First-principles data

crystal  symmetry  case  theory  remark  result  measured
Rh3Al4  Cm  -  WC  -  mean density of states in a window of roughly ±0.2 eV centred on EF 0.373 states/eV per atom  -
TaV4N5  R-3m  at 8 GPa  PBEsol  -  mean density of states in a window of roughly ±0.2 eV centred on EF 0.716 states/eV per atom  -
WSnSSe3  P3m1  -  PBE+D3(BJ)  -  mean density of states in a window of roughly ±0.2 eV centred on EF 0.358 states/eV per atom  -
Ga2AsSb  R3m  on the lattice of Al2AsSb  LDA  doubtful  mean density of states in a window of roughly ±0.2 eV centred on EF 0.028 states/eV per atom  -
CrS2  P-3m1  -  rVV10  -  mean density of states in a window of roughly ±0.2 eV centred on EF 0.670 states/eV per atom; ⟨vF⟩ 2.708 10⁵ m/s; spin polarization ratio near the Fermi energy 83.96 %; largest local spin magnetic moment μ_spin 2.199 Bohr magnetons  -
hcp Cu  -  -  r²SCAN  -  mean density of states in a window of roughly ±0.2 eV centred on EF 0.308 states/eV per atom; ⟨vF⟩ 10.53 10⁵ m/s  -
TiCr3O6  R3  -  LDA  -  mean density of states in a window of roughly ±0.2 eV centred on EF 0.385 states/eV per atom; spin polarization ratio near the Fermi energy -99.23 %; largest local spin magnetic moment μ_spin 2.763 Bohr magnetons  -
AuInSn3  Cc  -0.5% biaxial strain in the (100) plane  revPBE  -  mean density of states in a window of roughly ±0.2 eV centred on EF 0.426 states/eV per atom; mean in-plane normal stress in the tension-positive convention -0.302 GPa  -
RuO2  P42/mnm  at 4.5 GPa  PBE  -  mean density of states in a window of roughly ±0.2 eV centred on EF 0.578 states/eV per atom; direction-averaged Drude plasma frequency 3.536 eV; Drude ħω_p (ab-plane component) 3.537 eV; unscreened plasma frequency along c 3.534 eV; direction-averaged resistivity scaling figure of merit (ρ0λ) 12.08 10⁻¹⁶ Ω m²; in-plane ρλ product 12.34 10⁻¹⁶ Ω m²  RuO2 (P42/mnm): plasma energy 3.16 eV (in the basal plane, for light polarised along a, at 10 K and at room temperature, from optical reflectivity, on a single crystal); RuO2 (P42/mnm) at ambient pressure: plasma energy 5.22 eV (Drude term of Drude-Lorentz fit, bulk)
Sr2HfRuO6  I4/m  +1.2% uniaxial strain along [110]  revPBE  -  mean density of states in a window of roughly ±0.2 eV centred on EF 0.281 states/eV per atom; spin polarization ratio near the Fermi energy -98.86 %; largest local spin magnetic moment μ_spin 1.347 Bohr magnetons  -
Lu2CuS4  I4/mmm  -  PBEsol  doubtful  mean density of states in a window of roughly ±0.2 eV centred on EF 0.177 states/eV per atom  -
2H-Ag  -  -  PBEsol  -  mean density of states in a window of roughly ±0.2 eV centred on EF 0.280 states/eV per atom; ⟨vF⟩ 13.34 10⁵ m/s  -
Nb2CN  Pmm2  +2% biaxial strain in the (100) plane  r²SCAN  -  mean density of states in a window of roughly ±0.2 eV centred on EF 0.558 states/eV per atom; ⟨vF⟩ 3.620 10⁵ m/s; total energy per atom referenced to zero strain 18.72 meV per atom; mean in-plane normal stress in the tension-positive convention 12.84 GPa  -
TlSe  P63/mmc  -  PBEsol  -  mean density of states in a window of roughly ±0.2 eV centred on EF 0.512 states/eV per atom; ⟨vF⟩ 5.626 10⁵ m/s  -
AlCoPtNi  Pmmm  -  MS2  -  mean density of states in a window of roughly ±0.2 eV centred on EF 0.565 states/eV per atom; ⟨vF⟩ 3.232 10⁵ m/s; spin polarization ratio near the Fermi energy -63.02 %; largest local spin magnetic moment μ_spin 1.586 Bohr magnetons  -
TaNb2VC2  Cm  +3.6% uniaxial strain along [100], other dimensions held  PBE  -  mean density of states in a window of roughly ±0.2 eV centred on EF 0.384 states/eV per atom; total energy per atom referenced to zero strain 16.08 meV per atom; axial stress under uniaxial loading (tensile positive) 10.62 GPa  -
Fe2SbPSe6  -  freestanding sheet, on the lattice of Mn2SbPSe6  PBEsol  -  mean density of states in a window of roughly ±0.2 eV centred on EF 0.816 states/eV per atom; spin polarization ratio near the Fermi energy -79.10 %; largest local spin magnetic moment μ_spin 0.830 Bohr magnetons  -
ordered CoNiGe0.5Si1.5  Pm  +1.6% biaxial strain in the (001) plane  PBEsol  -  mean density of states in a window of roughly ±0.2 eV centred on EF 0.390 states/eV per atom  -
LaGa2  P6/mmm  on the lattice of YGa2  PBE  -  mean density of states in a window of roughly ±0.2 eV centred on EF 0.604 states/eV per atom; ⟨vF⟩ 4.297 10⁵ m/s; direction-averaged Drude plasma frequency 3.983 eV; Drude ħω_p (ab-plane component) 4.324 eV; unscreened plasma frequency along c 3.195 eV; direction-averaged resistivity scaling figure of merit (ρ0λ) 16.17 10⁻¹⁶ Ω m²  -
B2 CoAl  Pm-3m  -  LAK  -  mean density of states in a window of roughly ±0.2 eV centred on EF 0.326 states/eV per atom; ⟨vF⟩ 2.801 10⁵ m/s  -
TaP  P-6m2  -1.5% biaxial strain in the (11-20) plane  PBE  -  mean density of states in a window of roughly ±0.2 eV centred on EF 0.153 states/eV per atom; ⟨vF⟩ 4.227 10⁵ m/s; total energy per atom referenced to zero strain 9.030 meV per atom; mean in-plane normal stress in the tension-positive convention -5.943 GPa  -
CuInO2  R3m  +1.5% uniaxial strain along [11-20], other dimensions held  PBE  -  mean density of states in a window of roughly ±0.2 eV centred on EF 0.366 states/eV per atom; ⟨vF⟩ 1.674 10⁵ m/s; total energy per atom referenced to zero strain 0.929 meV per atom; axial stress under uniaxial loading (tensile positive) 1.605 GPa  -
Re3B  Cmcm  -1.5% uniaxial strain along [100], other dimensions held  BLYP  -  mean density of states in a window of roughly ±0.2 eV centred on EF 0.531 states/eV per atom  -
RhIr2  P-3m1  on the lattice of RhCo2  PBEsol  -  mean density of states in a window of roughly ±0.2 eV centred on EF 0.799 states/eV per atom; ⟨vF⟩ 7.435 10⁵ m/s  -
AlB2  P6/mmm  -  WC  -  mean density of states in a window of roughly ±0.2 eV centred on EF 0.123 states/eV per atom  -
Cu2AuIn  F-43m  at 12 GPa  PBEsol  -  mean density of states in a window of roughly ±0.2 eV centred on EF 0.249 states/eV per atom; ⟨vF⟩ 13.17 10⁵ m/s  -
HfZr2WN4  P3m1  at 4.5 GPa  SCAN  -  mean density of states in a window of roughly ±0.2 eV centred on EF 0.386 states/eV per atom  -
zinc-blende NbN  F-43m  -  r²SCAN  -  mean density of states in a window of roughly ±0.2 eV centred on EF 0.654 states/eV per atom; ⟨vF⟩ 3.879 10⁵ m/s; ΔE (vs. P63/mmc phase) 447.9 meV per atom  -
ordered Al1.5Ga0.5NAs  Fmm2  +3% shear strain between [001] and [010]  PBE  -  mean density of states in a window of roughly ±0.2 eV centred on EF 0.158 states/eV per atom; total energy per atom referenced to zero strain 3.215 meV per atom; shearing stress 2.106 GPa  -
ordered W0.5Mo0.5NBr  P-6m2  at 10 GPa  PBE+D3(BJ)  -  mean density of states in a window of roughly ±0.2 eV centred on EF 0.612 states/eV per atom  -
TiTaC2  P4/mmm  -  PBEsol  -  mean density of states in a window of roughly ±0.2 eV centred on EF 0.293 states/eV per atom; ⟨vF⟩ 6.859 10⁵ m/s  -
NbW2Mo2  Cm  +2.4% biaxial strain in the (001) plane  PBE  -  mean density of states in a window of roughly ±0.2 eV centred on EF 0.478 states/eV per atom; total energy per atom referenced to zero strain 22.67 meV per atom; mean in-plane normal stress in the tension-positive convention 9.334 GPa  -